Simulation summary

compound & space group & case & theory & remark & net spin moment [μ_B/atom] & observed \\
\hline
TiCo$_2$Al$_2$ & R3m & under uniaxial strain of -3% in the [0001] direction, other dimensions fixed & MS0 & - & 0.50 & - \\
CoAl & R-3m & - & WC & - & 0.30 & - \\
praseodymium oxysulfide (Pr$_2$O$_2$S) & P-3m1 & (11-20) biaxial strain, ε = +1.5% & hybrid DFT (HSE06) & - & 0.80 & - \\
Co$_2$In & P6$_3$/mmc & - & DFT-PBEsol & - & 0.74 & - \\
Na$_3$Eu$_3$Sb$_2$Bi & P-62m & - & DFT-PBEsol & - & 2.33 & - \\
CoPt3 & C2/m & spins parallel & DFT (LDA) & - & 0.65 & Co0.25Pt0.75 (Pm-3m): saturation moment per atom 0.61 μB \\
Ru$_5$Ni$_3$ & Im-3m & - & DFT (r2SCAN) & - & 0.26 & - \\
LaErAg$_2$Si$_2$ & P-3m1 & - & DFT (r2SCAN) & - & 0.47 & - \\
copper metasilicate (CuSiO$_3$) & Pmma & - & r2SCAN+rVV10 & not the ground state & 0.20 & - \\
Ba$_2$NiP$_2$ & I4/mmm & at 1 GPa & DFT (r2SCAN) & - & 0.39 & - \\
BaCuMnTe$_3$ & P2$_1$/m & - & DFT-PBEsol & - & 0.67 & - \\
Mn$_3$Ga & P6$_3$/mmc & at 6 GPa & rMGGAC & not the ground state; doubtful: the cells may be in different spin or electronic states, so their differences needn't come from the stated change & 1.78 & Mn3Ga (tetragonal D0_22, I4/mmm) at ambient pressure: saturation moment per atom 0.25 μB (approximate value) \\